DFT results

[DFT (PBE)] NbLaBa₂O₆ in C2/m, -1% (001) biaxial strain: calculated min. direct gap = 3.157 eV
[B3LYP] ordered LiCl₀.₅Br₀.₅ in P3m1, +1% (0001) biaxial strain: calculated min. direct gap = 6.830 eV
[HSE06 hybrid DFT] alpha-cristobalite SiO₂ in P4₁2₁2: calculated min. direct gap = 7.337 eV; vs measured: SiO2 (P42/mnm): optical gap 8.75 eV (single crystal, 290 K, optical absorption threshold)
[r2SCAN meta-GGA] PbSb₂O₆ in P-31m: calculated min. direct gap = 2.997 eV